Simulation summary

| Compound | Space group | Case | Theory | Remark | Result | experiment |
|---|---|---|---|---|---|---|
| Au$_2$BrI | Cmme | Zn-for-Au substitution (6-fold site), 1 in every 16 substituted | HSE06+D3(BJ) | doubtful: it relaxed to a cell whose proportions differ from the given one's by over 8% | substitution energy 0.23 eV | - |
| SnPt2Se6 | P-31m | sheet, 1 layer | rev-vdW-DF2 | - | ionization energy 6.02 eV | - |
| Sn$_3$Ge$_2$S$_2$Se$_8$ | Cm | 2D sheet, 2-layer | sX-LDA | - | calculated smallest direct gap 0.705 eV | - |
| Sn$_5$Ge$_8$Si | Cm | neutral Ge vacancy defect (site 6 of 8), cell size N$_{atoms}$ = 42 | GGA-PBEsol | - | density of states within about 0.4 eV of the Fermi level 0.193 states/eV per atom | - |
| Zr$_3$O | R$\bar{3}$c | B-for-O substitution, 1 in every 8 substituted | MS0 | - | density of states within about 0.4 eV of the Fermi level 0.626 states/eV per atom | - |
| FePd9Sn2 | P4/mmm | neutral O interstitial, 24-atom cell, from the pure elements | GGA-PBEsol | - | formation energy 1.34 eV | - |
| SrCa2Ga2 | I4/mmm | (100) surface, 14.5 Å film | r²SCAN | - | density of states within about 0.2 eV of the Fermi level 0.725 states/eV per atom | - |
| RhTeCl | C2/m | - | HSEsol | - | calculated smallest direct gap 1.654 eV | band gap = 0.7 eV (295 K, transmission EELS excitation onset) |